Calculations on $\mathrm{N_{O}}$ (next to 2 Mg) in MgAc$_2$O$_4$ [#139] (1-in-20 replacement) with HSE06 yield a computed widest gap near the Fermi level of 2.305 eV, a computed gap between filled and empty levels of 2.305 eV, a net spin moment of the cell of 1 μB and a largest spin moment on one atom of 0.668 μB. Calculations on neutral $\mathrm{V_{O}}$ (site 2 of 4) in SnZrGe$_2$O$_7$ [#5] (simulation box of 33 atoms) with GAM yield a computed widest gap near the Fermi level of 2.470 eV and a computed gap between filled and empty levels of 2.470 eV. With MN15, we obtain for MgCd3Te4 [I-42m] a computed widest gap near the Fermi level of 2.655 eV and a computed gap between filled and empty levels of 2.655 eV. With r2SCAN, we obtain for Ga3Al3As5Sb [Pm] a computed widest gap near the Fermi level of 0.753 eV and a computed gap between filled and empty levels of 0.753 eV. With HSE06, we obtain for MgCd$_2$STe$_2$ [#8] a computed widest gap near the Fermi level of 1.692 eV and a computed gap between filled and empty levels of 1.692 eV. Calculations on ordered SrS$_{0.25}$Se$_{0.75}$ [#13] with DD-r2SCANH yield a computed widest gap near the Fermi level of 3.918 eV and a computed gap between filled and empty levels of 3.918 eV. With r2SCAN+D3(BJ), we obtain for $\mathrm{C_{N}}$ (site 1 of 3) in InGa$_3$Al$_2$N$_6$ [#5] (1-in-18 replacement) a computed widest gap near the Fermi level of 1.252 eV and a computed gap between filled and empty levels of 0.697 eV. Calculations on Se_O in rhombohedral Ba2LaRuO6 [R-3] (1 in every 18 substituted) with ωB97X (remark: not the ground state) yield a computed widest gap near the Fermi level of 6.078 eV, a computed gap between filled and empty levels of 6.078 eV, a net spin moment of the cell of 9 μB and a largest spin moment on one atom of 2.267 μB. Calculations on $\mathrm{P_{O}}$ in Ba$_2$ZrSnO$_6$ [#225] (1-in-24 replacement) with HSE06 yield a computed widest gap near the Fermi level of 2.641 eV, a net spin moment of the cell of 1 μB and a largest spin moment on one atom of 0.336 μB. As measured, undoped BaZr0.5Sn0.5O3 (alloy, Pm-3m) has a band gap of 4.2 eV (UV-vis diffuse reflectance at room temperature). Calculations on $\mathrm{Pd_{Ge}}$ in MgAgAs-type TiPtGe (1-in-8 replacement) with PBEsol+SOC yield a computed widest gap near the Fermi level of 0.265 eV and a computed gap between filled and empty levels of 0.000 eV. Calculations on $\mathrm{Ge_{P}}$ (site 2 of 5) in InAl$_5$P$_5$Sb [#8] (1-in-15 replacement) with PBEsol yield a computed widest gap near the Fermi level of 0.410 eV and a computed gap between filled and empty levels of 0.000 eV. Calculations on Ga$_3$AlN$_3$P [#6] with HSE06 yield a computed widest gap near the Fermi level of 0.784 eV and a computed gap between filled and empty levels of 0.784 eV.